DFT results

compound & space group & case & functional & remark & result & expt. \\
\hline
Hg6S2SeTe3 & P3m1 & - & DFT (r2SCAN) & doubtful & lattice constant c 21.95 Å & - \\
4H(b)-TaSe2 & - & -1.2% biaxial strain in the (10-10) plane & r²SCAN+D3(BJ) & - & lattice constant c 24.91 Å; density 8.736 g/cm³; mean distance to the nearest neighbour 2.584 Å; shortest distance from Se to its first shell of neighbours 2.582 Å; longest distance from Se to its first shell of neighbours 2.598 Å; strain normal to the (10-10) plane 0.413 % & unstrained TaSe2 (4Hb, P63/mmc): a = 3.46, c = 25.188 Å; unstrained TaSe2 (α): density 8.6 g/cm³ \\
chalcopyrite MgSiAs2 & I-42d & -3% biaxial strain in the (100) plane & hybrid DFT (HSE06) & - & lattice constant c 10.37 Å; density 3.722 g/cm³; mean distance to the nearest neighbour 2.396 Å; shortest distance from Mg to its first shell of neighbours 2.589 Å; longest distance from Mg to its first shell of neighbours 2.597 Å; strain normal to the (100) plane 2.805 % & unstrained MgSiAs2 (I-42d): a = 5.908, c = 10.6 Å \\
Sn3S2Se2Te2 & P3m1 & - & r²SCAN+D3(BJ) & doubtful & lattice constant c 18.99 Å & - \\
K3BiAs6Se12 & P-3 & +2% uniaxial strain along [1-100] & DFT (r2SCAN) & - & lattice constant c 7.830 Å; density 4.283 g/cm³; mean distance to the nearest neighbour 2.561 Å; shortest distance from K to its first shell of neighbours 3.291 Å; longest distance from K to its first shell of neighbours 4.136 Å; mean transverse strain -0.418 % & unstrained K3BiAs6Se12 (P-3): a = 9.748, c = 7.652 Å (single crystal) \\
Nb8Ti & I4/mmm & -2.4% biaxial strain in the (100) plane & DFT (r2SCAN) & - & lattice constant c 3.218 Å; density 8.340 g/cm³; mean distance to the nearest neighbour 2.822 Å; shortest distance from Ti to its first shell of neighbours 2.837 Å; longest distance from Ti to its first shell of neighbours 2.837 Å; strain normal to the (100) plane 2.658 % & - \\
LaIrAs & I41md & -4.5% uniaxial strain along [100] & DFT (r2SCAN) & - & lattice constant c 15.24 Å; density 10.28 g/cm³; mean distance to the nearest neighbour 2.697 Å; shortest distance from La to its first shell of neighbours 3.181 Å; longest distance from La to its first shell of neighbours 3.388 Å; mean transverse strain 1.607 % & - \\
Al3VC2P2 & P-3m1 & - & DFT (r2SCAN) & doubtful & lattice constant c 22.75 Å & - \\